Simulation summary

formula  symmetry  case  functional  remark  result  observed
Cu3Se2  P-421m  (001) biaxial strain, ε = -1%  DFT (r2SCAN)  -  DOS within ~0.2 eV of E_F 0.831 states/eV per atom; strain energy E_s 0.788 meV/atom; average in-plane stress (tensile positive) -0.746 GPa  -
NiSbS3  -  isolated sheet  MS2  doubtful: a missing or small moment may come from starting with too little spin, or none  electron affinity 4.7 eV  -
1T-PtSe2  -  (0001) biaxial strain, ε = +1.5%  PBE+D3(BJ)  -  lattice constant a 3.828 Å; c-axis lattice parameter 4.723 Å; ρ 9.780 g/cc; average nearest-neighbor distance 2.539 Å; shortest Se nearest-neighbour distance 2.539 Å; longest Se–X distance (X = first-shell neighbor) 2.539 Å  unstrained PtSe2 (CdI2 type, P-3m1): a = 3.73, c = 5.07 Å (X-ray diffraction); unstrained PtSe2 (P-3m1): density 9.53 g/cm³
AgCu11Al4  P-4m2  -  DFT (PBE)  -  lattice constant a 3.689 Å; c-axis lattice parameter 15.29 Å; ρ 7.302 g/cc; average nearest-neighbor distance 2.609 Å; shortest Cu nearest-neighbour distance 2.609 Å; longest Cu–X distance (X = first-shell neighbor) 2.755 Å  -
Au3InGe4  P-3m1  -  DFT (PBEsol)  -  DOS within ~0.4 eV of E_F 0.408 states/eV per atom  -
TaNb5Sb6  Cm  -  DFT (r2SCAN)  -  formation energy from the elements -0.2 eV per atom  -
TaWMoP3  P-6m2  -  PET-OMAD-S (machine-learned potential)  -  formation energy from the elements -0.7 eV per atom  -
ordered W0.25Mo0.75S0.5Se1.5  Cm  -  GFN1-xTB (tight binding)  doubtful: it relaxed to a cell whose proportions differ from the given one's by over 8%  conduction-band effective mass 0.97 m0  -
TaRhCo2  P4/mmm  (100) biaxial strain, ε = -0.75%  DFT (PBEsol)  without LO-TO splitting  highest-frequency Γ mode without LO–TO splitting 263 cm⁻¹  -
AuAg3In2  P-6m2  on the lattice of AuCu3In2  DFT (PBEsol)  -  DOS within ~0.2 eV of E_F 0.180 states/eV per atom  -
Cu2OSe  P-6m2  -  MACE-MPA-0 (machine-learned potential)  without LO-TO splitting  highest-frequency Γ mode without LO–TO splitting 542 cm⁻¹  -
KBiSn2O6  C2/m  -  r²SCAN+D3(BJ)  -  conduction-band effective mass 0.42 m0  -
ordered ZnSe0.5Te0.5  P3m1  uniaxial [0001] strain of +3%  DFT (PBEsol)  -  theoretical E_gap 0.2 eV  unstrained ZnSe0.5Te0.5 (alloy, F-43m): band gap 2.12 eV
Ti3Mo5N8  Pmm2  -1.5% uniaxial strain along [001]  DFT (r2SCAN)  -  volume per atom 10 A^3/atom  -
Mg2Pb  Fm-3m  at 3 GPa  PET-OMAD-S (machine-learned potential)  -  volume per atom 25 A^3/atom  Mg2Pb (Fm-3m) at ambient pressure: volume 26.62 Å³/atom (diffraction)
Sn4SiC3  P3m1  -  DFT (PBEsol)  -  DOS within ~0.2 eV of E_F 0.326 states/eV per atom  -
InSbSe3  R3m  (0001) biaxial strain, ε = +1.5%  rVV10  -  volume per atom 28 A^3/atom  -
Sc3InN4  C2/m  C2/m order with 46% unlike pairs  PET-OMat-S (machine-learned potential)  -  ΔE relative to the C2/m ordered structure (42% unlike pairs) 10.51 meV/atom  -
C14 Laves phase TiFe2  P63/mmc  +3.6% [0001] uniaxial strain, lateral dimensions fixed  DFT (PBE)  doubtful  total magnetic moment per atom 0.9 μ_B/atom  -
YInN2  R-3m  P = 3 GPa  DFT (PBE)  -  theoretical smallest direct gap 1.791 eV  -
ordered Al1.5Ga0.5S3  R3  -  DFT (LDA)  -  theoretical smallest direct gap 1.938 eV  -
ordered Mg0.75Zn0.25O  R-3m  -  DFT (PBE)  -  volume per atom 10 A^3/atom  -
ordered Sn0.2Si0.8C  R3m  uniaxial [11-20] strain of +1.5%  GFN1-xTB (tight binding)  -  hole conductivity effective mass (directional harmonic mean) 1.138 m0; strain energy E_s 2.760 meV/atom; stress along the uniaxial loading direction (positive for tension) 5.026 GPa  -
TiFe  Pm-3m  -  EAM (force field)  without LO-TO splitting  highest-frequency Γ mode without LO–TO splitting 267 cm⁻¹  -